Rb2Ca2Be3F12 in P213 was studied in DFT-r2SCAN, where its V/N equals 15 Å3/atom.
RbSeO2F in Pnma was studied in r2SCAN+rVV10, where its V/N equals 18 Å3/atom.
Within DFT-HSE06, HfSnO4 in Cmmm is found to have a V/N of 12 Å3/atom.
Cd3BeSe4 in P-43m was studied in DFT-r2SCAN, where its V/N equals 25 Å3/atom.
Hf2Pt3 in Cmcm was studied in r2SCAN+rVV10, where its V/N equals 17 Å3/atom.
Within DFT-HSE06, cadmium tin phosphide chalcopyrite is found to have a V/N of 25 Å3/atom.
Within revTPSS, Y12Cu5In in Immm is found to have a V/N of 25 Å3/atom.
Ge3Te4 in Pnma was studied in DFT-r2SCAN, where its V/N equals 32 Å3/atom.
ordered CdTe0.5S0.5 in P3m1 was studied in HSE06+D3, where its V/N equals 29 Å3/atom.
Within DFT (LDA), PdGeSe in P2_13 is found to have a V/N of 18 Å3/atom.
Hf2Ge in P6_3/mmc was studied in r2SCAN+rVV10, where its V/N equals 19 Å3/atom.
Within HSE06+D3, bismuth(III) selenide in Pnma is found to have a V/N of 27 Å3/atom. In experiments on it, the volume is 28.11 Å³/atom (diffraction).